We ran RPBE on C15 Fe2Gd and found that its average volume per atom is 17.1 Å³ per atom. We ran vdW-DF2 on Ti2GaN in P63/mmc and found that its K0 is 134 GPa. Experimentally, Ti2GaN (P63/mmc) has a bulk modulus of 189 GPa (hexagonal, fit to compression data up to about 50 GPa). When HgCs2Se2 in No. 55 (structure relaxed with r2SCAN+rVV10) is calculated with G0W0@r²SCAN, the calculated direct gap Eg^dir is 3.77 eV. Measurements on HgCs2Se2 (Pbam) find a band gap of 2.9 eV (powder, diffuse reflectance). We ran rev-vdW-DF2 on M'-type TaYO4 and found that its lattice parameter a is 5.126 Å, its cell length b is 5.462 Å, its lattice parameter c is 5.313 Å and its crystallographic angle β is 96.54 deg. In the lab, it shows a = 5.109, c = 5.296 Å (powder, synchrotron X-ray diffraction, on the paper's own axes).